First-principles data

Calculations on a sheet of Mn2SeTe with GGA-PBEsol yield a density of states N(E) averaged over approximately E_F ± 0.2 eV of 0.565 states/eV per atom, a spin polarization ratio near the Fermi energy of 43.26 % and a maximum spin magnetic moment on a single atom of 1.478 Bohr magnetons.
Calculations on B2 MnNi with GGA-PBE yield a density of states N(E) averaged over approximately E_F ± 0.2 eV of 0.758 states/eV per atom, a mean magnitude of the group velocity on the Fermi surface of 3.526 10⁵ m/s, a spin polarization ratio near the Fermi energy of -60.84 % and a maximum spin magnetic moment on a single atom of 3.431 Bohr magnetons.
Calculations on PbGeAs₂ in P3m1, #156 with r2SCAN+D3(BJ) yield a density of states N(E) averaged over approximately E_F ± 0.2 eV of 0.101 states/eV per atom.
Calculations on Ru₃Ni₃P₄ in Pmm2, #25 with revPBE yield a density of states N(E) averaged over approximately E_F ± 0.2 eV of 0.561 states/eV per atom, a spin polarization ratio near the Fermi energy of -8.34 % and a maximum spin magnetic moment on a single atom of 0.249 Bohr magnetons.
With r²SCAN, we obtain for Cu₂NiAg in F4̄3m, #216 a density of states N(E) averaged over approximately E_F ± 0.2 eV of 0.427 states/eV per atom and a mean magnitude of the group velocity on the Fermi surface of 6.178 10⁵ m/s.
With r²SCAN, we obtain for YNi₂Si₂ in I4/mmm, #139 a density of states N(E) averaged over approximately E_F ± 0.2 eV of 0.581 states/eV per atom.
Calculations on a sheet of NbO2 (-0.5% biaxial strain in its plane) with MS2 yield a density of states N(E) averaged over approximately E_F ± 0.2 eV of 0.777 states/eV per atom, a strain energy per atom of 1.361 meV atom⁻¹ and an average in-plane stress (tensile positive) of -1.498 N/m.
With LAK, we obtain for GeVCSn in Pmm2, #25 a density of states N(E) averaged over approximately E_F ± 0.2 eV of 0.549 states/eV per atom and a mean magnitude of the group velocity on the Fermi surface of 4.145 10⁵ m/s.
With GGA-PBEsol, we obtain for Cd₂InAsO₂ in I4/mmm, #139 a density of states N(E) averaged over approximately E_F ± 0.2 eV of 0.121 states/eV per atom.
Calculations on MgLiBi in P4/nmm, #129 with rev-vdW-DF2 yield a density of states N(E) averaged over approximately E_F ± 0.2 eV of 0.237 states/eV per atom.
Calculations on a 2D sheet of vanadium dioxide with GGA-PBE yield a density of states N(E) averaged over approximately E_F ± 0.2 eV of 0.503 states/eV per atom, a spin polarization ratio near the Fermi energy of -65.84 % and a maximum spin magnetic moment on a single atom of 0.585 Bohr magnetons.
With GGA-PBEsol, we obtain for T′-phase Eu₂CuO₄ a density of states N(E) averaged over approximately E_F ± 0.2 eV of 1.158 states/eV per atom, a spin polarization ratio near the Fermi energy of 92.32 % and a maximum spin magnetic moment on a single atom of 6.018 Bohr magnetons.
Calculations on FeNiB in Ima2, #46 (ε_biax = +3.6% in the (001) plane) with WC yield a density of states N(E) averaged over approximately E_F ± 0.2 eV of 0.754 states/eV per atom, a spin polarization ratio near the Fermi energy of -33.44 % and a maximum spin magnetic moment on a single atom of 1.882 Bohr magnetons.
Calculations on Ti₃VC₂N₂ in R3̄m, #166 with PW91 yield a density of states N(E) averaged over approximately E_F ± 0.2 eV of 0.418 states/eV per atom.
Calculations on HfTa2C3 in I4/mmm with LDA (VWN) yield a density of states N(E) averaged over approximately E_F ± 0.2 eV of 0.289 states/eV per atom.
Experimentally, MnCoSi (Pnma) has an ordered moment of 2.2 μB (for Mn, roughly, in the non-collinear state). With optB86b-vdW, we obtain for MnCoSi in P6₃/mmc, #194 a density of states N(E) averaged over approximately E_F ± 0.2 eV of 0.814 states/eV per atom, a spin polarization ratio near the Fermi energy of -21.61 % and a maximum spin magnetic moment on a single atom of 2.122 Bohr magnetons.